tetragonal Ga<sub>2</sub>S<sub>2</sub>Te (#109), substitutional Ti impurity at the Ga site, 1 out of 12 / r2SCAN (remark: doubtful) / calculated widest gap near the Fermi level 0.894 eV
rhombohedral YOCl, substitutional S impurity at the O site, 1 out of 8 / HSE06+D3 / calculated widest gap near the Fermi level 4.743 eV / calculated gap between filled and empty levels 4.743 eV
Sc2ZnO4 (Fd-3m), In substituting for Zn, 1 in 4 / optPBE-vdW / calculated widest gap near the Fermi level 2.402 eV / calculated gap between filled and empty levels 0.000 eV
wurtzite-derived Mg<sub>2</sub>PN<sub>3</sub>, substitutional Bi impurity at the P site, 1 out of 8 / mBEEF / calculated widest gap near the Fermi level 2.481 eV / calculated gap between filled and empty levels 2.481 eV [observed: undoped Mg2PN3 (Cmc21): band gap = 5.0 eV (powder, diffuse reflectance)]
triclinic Li<sub>6</sub>Ta<sub>6</sub>O<sub>17</sub>N (#1) / PBEsol (remark: doubtful: the cell isn't fully relaxed) / calculated widest gap near the Fermi level 3.270 eV / calculated gap between filled and empty levels 0.471 eV
monoclinic AgIBr<sub>2</sub> (#12) / HSE06 / calculated widest gap near the Fermi level 1.392 eV / calculated gap between filled and empty levels 1.392 eV
monoclinic In<sub>5</sub>GaP<sub>3</sub>As<sub>3</sub> (#8), neutral As vacancy (site 2 of 3), calculated in a cell of 36 atoms / LC-ωPBE (remark: doubtful) / calculated widest gap near the Fermi level 4.109 eV / calculated gap between filled and empty levels 4.109 eV / net spin moment of the cell 1 μB
cubic Na<sub>4</sub>BrI<sub>3</sub> (#221), neutral Br vacancy, calculated in a cell of 32 atoms / vdW-DF / calculated widest gap near the Fermi level 3.146 eV / calculated gap between filled and empty levels 0.000 eV
rhombohedral Cd<sub>2</sub>Zn<sub>5</sub>Te<sub>7</sub> (#160), neutral Te vacancy (site 4 of 7), calculated in a cell of 42 atoms / revPBE0 (remark: doubtful: the k-mesh, or the interpolation on it, may be too coarse) / calculated widest gap near the Fermi level 2.442 eV / calculated gap between filled and empty levels 2.442 eV
tetragonal CuHg<sub>2</sub>GaTe<sub>4</sub> (#82) / HSE12 / calculated widest gap near the Fermi level 0.898 eV / calculated gap between filled and empty levels 0.898 eV
YHSe<sub>2</sub>, neutral Y vacancy in a sheet, calculated in a cell of 32 atoms / HSEsol / calculated widest gap near the Fermi level 1.097 eV / net spin moment of the cell 1 μB / largest spin moment on one atom 0.149 μB
Hg5ZnTe6 (P3m1), neutral Hg vacancy (site 5 of 5), 48-atom cell / HSE06 (remark: doubtful: the run may have ended in a false, metastable or unconverged electronic or spin state) / calculated widest gap near the Fermi level 0.223 eV / calculated gap between filled and empty levels 0.000 eV / net spin moment of the cell 0.499 μB / largest spin moment on one atom 0.032 μB
GaAl5P2As4 (P3m1) / HSE06 / calculated widest gap near the Fermi level 2.018 eV / calculated gap between filled and empty levels 2.018 eV
monoclinic In<sub>4</sub>Ga<sub>4</sub>Se<sub>7</sub>Te (#6), neutral Ga-on-In antisite (site 1 of 4), calculated in a cell of 32 atoms / DD-r²SCANH / calculated widest gap near the Fermi level 1.569 eV / calculated gap between filled and empty levels 1.569 eV
orthorhombic LaInOSe<sub>2</sub> (#39) / DD-r²SCANH / calculated widest gap near the Fermi level 2.060 eV / calculated gap between filled and empty levels 2.060 eV
tetragonal Cs<sub>3</sub>RbBr<sub>4</sub> (#139), substitutional K impurity at the Rb site, 1 out of 5 / PBE0 / calculated widest gap near the Fermi level 6.107 eV / calculated gap between filled and empty levels 6.107 eV
ZnO (F-43m) / HSEsol / calculated widest gap near the Fermi level 2.253 eV / calculated gap between filled and empty levels 2.253 eV [observed: band gap = 3.27 eV (zinc blende)]
tetragonal Ag<sub>2</sub>Bi<sub>2</sub>O<sub>2</sub>SSe (#99), substitutional Te impurity at the Se site, 1 out of 4 / B1WC / calculated widest gap near the Fermi level 1.201 eV / calculated gap between filled and empty levels 1.201 eV
triclinic ZnKB3O6 (P-1), bismuth incorporated on the zinc sublattice (Bi_Zn), sublattice concentration 1/4 / DD-RSH-CAM (remark: doubtful) / calculated widest gap near the Fermi level 4.255 eV
CdIn4P4S (R3m) / HSE06 / calculated widest gap near the Fermi level 1.274 eV / calculated gap between filled and empty levels 1.274 eV
orthorhombic RbNa<sub>2</sub>AuO<sub>2</sub> (#58), substitutional Pb impurity at the Na site, 1 out of 16 / DD-RSH-CAM / calculated widest gap near the Fermi level 2.135 eV / calculated gap between filled and empty levels 2.091 eV / net spin moment of the cell 1 μB / largest spin moment on one atom 0.236 μB
orthorhombic MgSeO<sub>3</sub> (#62), substitutional S impurity at the O site (site 2 of 2), 1 out of 24 / TM / calculated widest gap near the Fermi level 3.646 eV / calculated gap between filled and empty levels 3.646 eV
delafossite CuGaO<sub>2</sub> (#166), substitutional Na impurity at the Ga site, doped with 25% sodium / PBEsol / calculated widest gap near the Fermi level 1.503 eV / calculated gap between filled and empty levels 0.000 eV [observed: undoped CuGaO2 (R-3m): band gap = 2.55 eV (powder, optical absorption)]
Ga2TeS, sheet / HSE06 / calculated widest gap near the Fermi level 1.826 eV / calculated gap between filled and empty levels 1.826 eV
cubic BN / r²SCAN+D3(BJ) / calculated widest gap near the Fermi level 4.978 eV / calculated gap between filled and empty levels 4.978 eV [observed: band gap = 6.17 eV (cubic, single crystal, indirect, estimated from luminescence, cathodoluminescence)]
NaAlPO4F (C2/c), Ge substituting for P, 1 in 4 / HSE06 / calculated widest gap near the Fermi level 5.551 eV / calculated gap between filled and empty levels 1.487 eV / net spin moment of the cell 1 μB / largest spin moment on one atom 0.411 μB
chalcopyrite AgAlTe<sub>2</sub> / M05-2X / calculated widest gap near the Fermi level 4.410 eV / calculated gap between filled and empty levels 4.410 eV [observed: band gap = 2.27 eV (300 K, room-temperature measurement quoted from Tell et al.)]
triclinic H<sub>4</sub>CdCN<sub>2</sub>OCl<sub>2</sub> (#2), substitutional Se impurity at the O site, 1 out of 4 / HSE06+D3(BJ) / calculated widest gap near the Fermi level 3.929 eV / calculated gap between filled and empty levels 3.929 eV
trigonal Sn<sub>2</sub>Pt<sub>2</sub>S<sub>5</sub>Se<sub>3</sub> (#156), neutral Se-on-Pt antisite (next to 6 S), calculated in a cell of 36 atoms / r²SCAN+rVV10 / calculated widest gap near the Fermi level 0.478 eV / calculated gap between filled and empty levels 0.478 eV
ScGe2TaO8 (I-4) / HSE06 / calculated widest gap near the Fermi level 5.278 eV / calculated gap between filled and empty levels 5.278 eV
orthorhombic Ca<sub>2</sub>BiAsO<sub>6</sub> (#36), substitutional Sb impurity at the Bi site, 1 out of 4 / r2SCAN / calculated widest gap near the Fermi level 3.436 eV / calculated gap between filled and empty levels 3.436 eV
c-BAs, substitutional P impurity at the B site, 1 out of 27 / HSE06 / calculated widest gap near the Fermi level 1.115 eV / calculated gap between filled and empty levels 0.000 eV [observed: undoped BAs (cubic (zinc blende), F-43m): band gap = 1.82 eV (single crystal, 300 K, UV-visible absorption)]